M'-YTaO4 (P2/c)
functional: SevenNet-0 (machine-learned potential)
volume: 12.7 Å³/atom
experiment: volume 12.22 Å³/atom (diffraction)

NiO (Fm-3m)
functional: r²SCAN
remark: not the ground state; doubtful
volume: 9.2 Å³/atom
experiment: volume 9.08 Å³/atom (diffraction)